{"formula": "Ir3MgSc2", "sg": "Cmmm", "xc": "DFT-r2SCAN", "ρ_calc [g/cm³]": 12.01, "energy relative to competing phases [meV per atom]": 0, "E_coh per atom [eV atom⁻¹]": 6.08, "DOS(E_F) [per eV per atom]": 0.31}
{"formula": "NbSe4", "sg": "P-1", "xc": "Boltzmann equation in r²SCAN+rVV10", "fraction of the phonon thermal conductivity carried by interband tunneling at 300 K (r2SCAN BTE) [%]": 1.69, "average relative linewidth ⟨Γ/ω⟩ at 300 K from the r2SCAN phonon Boltzmann equation [%]": 1.34}
{"formula": "Cd2MgSe3", "sg": "Imm2", "xc": "QSGW", "smallest direct gap from quasiparticle self-consistent GW [eV]": 3.13}
{"formula": "SnCs2Br6", "sg": "Fm-3m", "xc": "DFT-HSE06", "computed band gap E_g [eV]": 2.71}
{"formula": "Ga4HgAs4S", "sg": "R3m", "xc": "DFT-r2SCAN", "shear modulus G [GPa]": 40, "elastic modulus (E) [GPa]": 101}
{"formula": "CdSiAsP", "sg": "I2_12_12_1", "xc": "DD-r²SCANH with spin-orbit coupling", "DD-r²SCANH direct–fundamental gap difference E_g,dir − E_g [eV]": 0.00}
{"formula": "SnZrSm", "sg": "P4/nmm", "xc": "DFT-r2SCAN", "remark": "4f moments left out", "max. atomic moment [μ_B]": 0.53, "magnetic polarization J [T]": 0.05, "unsigned degree of spin polarisation at E_F [%]": 39, "E(lowest non-FM order) − E(FM) [meV per magnetic atom]": -5}
{"formula": "hexagonal antiperovskite BiBa3N (10-10) surface", "xc": "r²SCAN+rVV10", "ionisation energy [eV]": 3.30}
{"formula": "Ag2SnTe2Se", "sg": "Cmc21", "xc": "r²SCAN+rVV10", "mean atomic volume [Å³/atom]": 31.0}
{"formula": "beta-TaON", "sg": "P21/c", "xc": "r²SCANh", "remark": "without LO-TO splitting", "highest Γ-point phonon frequency [1/cm]": 860, "observed": "highest zone-centre phonon 835 cm⁻¹ (powder, Raman at ambient conditions)"}
{"formula": "BaMn2O9P2", "sg": "Pnma", "xc": "r²SCAN+U", "mean atomic volume [Å³/atom]": 13.4}
{"formula": "SnZn2S4", "sg": "I-4", "xc": "r²SCANh", "magnetic moment per atom [μB per atom]": 0.00}
{"formula": "Cr3MoHf2", "sg": "R-3m", "xc": "r²SCAN+rVV10", "mean atomic volume [Å³/atom]": 15.6}
{"formula": "ordered Bi2Se1.5S1.5", "sg": "Pmc2_1", "xc": "a photodiode's simulation (drift-diffusion, with HSE06's gap and carriers and r²SCAN+rVV10's spectrum)", "photodetector bandwidth [GHz]": 1.73, "bandwidth-efficiency product [GHz]": 1.65, "saturation photocurrent per unit area [A/cm²]": 1133.0, "quantum efficiency at a wavelength of 850 nm [%]": 96}
{"formula": "Th3Y", "sg": "C2/m", "xc": "r²SCAN+rVV10", "width of the photon-energy range with indefinite permittivity [eV]": 0.00, "C* (CIE L*C*h)": 2, "CIELAB L*": 89, "CIE a*": 0.00, "CIE b*": -2, "lowest principal plasma energy [eV]": 4.77}
{"formula": "Cd7Cs3", "sg": "Cmmm", "xc": "DFT-r2SCAN", "phonon-limited resistivity along the most conductive direction at 300 K [μΩ-cm]": 164.33}
{"formula": "Sr4SiP4", "sg": "P-43n", "xc": "Boltzmann equation in r²SCAN+rVV10", "fraction of the phonon thermal conductivity carried by interband tunneling at 300 K (r2SCAN BTE) [%]": 11.18, "lattice thermal conductivity anisotropy ratio κ_max/κ_min at 300 K (BTE, r2SCAN)": 1.00, "smallest principal value of the lattice thermal conductivity tensor at 300 K from the Boltzmann transport equation with r²SCAN [W/m·K]": 4.19, "average relative linewidth ⟨Γ/ω⟩ at 300 K from the r2SCAN phonon Boltzmann equation [%]": 2.06, "direction-averaged lattice thermal conductivity κ_L at 300 K from dispersion-corrected r2SCAN [W/m·K]": 4.19}
{"formula": "IrMgY4 (110) surface", "sg": "F-43m", "xc": "DFT-r2SCAN", "E_surf [J m⁻²]": 1.15}
{"formula": "CuGaCl4", "sg": "P-42c", "xc": "r²SCAN with independent particles and HSE06's gap, where absorption reaches 1 per μm", "remark": "by direct transitions alone, 0.10 eV above the indirect gap", "photon energy at α = 1 × 10⁴ cm⁻¹ [eV]": 3.89}
{"formula": "PdCu5Ga2", "sg": "Pbam", "xc": "DFT-r2SCAN", "ρ_calc [g/cm³]": 9.29, "energy relative to competing phases [meV per atom]": 34, "E_coh per atom [eV atom⁻¹]": 3.84, "DOS(E_F) [per eV per atom]": 0.32}
{"formula": "VIn3O6", "sg": "Ia-3", "case": "temperature: 300, grain: 20", "xc": "r²SCAN+U", "four-phonon contribution to the total scattering rate of heat-carrying phonons at 300 K (BTE, r2SCAN+U) [%]": 2.0, "phonon mean free path at 50% cumulative lattice thermal conductivity at 300 K (BTE, r2SCAN+U) [nm]": 6.1}
{"formula": "NaSn4Se8", "sg": "R-3m", "case": "(01-15) surface", "xc": "r²SCAN+rVV10", "E_surf [J m⁻²]": 0.34}
{"formula": "wurtzite GaSb", "xc": "DFT-r2SCAN", "shear modulus G [GPa]": 35, "elastic modulus (E) [GPa]": 85, "observed": "GaSb (cubic, F-43m): Young's modulus 76 GPa (298 K); GaSb (zincblende, F-43m): shear modulus 35.4 GPa (isotropic polycrystal average)"}
{"formula": "ErLa9O15", "sg": "P1", "xc": "DFT-HSE06", "remark": "4f moments left out", "magnetic moment per atom [μB per atom]": 0.00}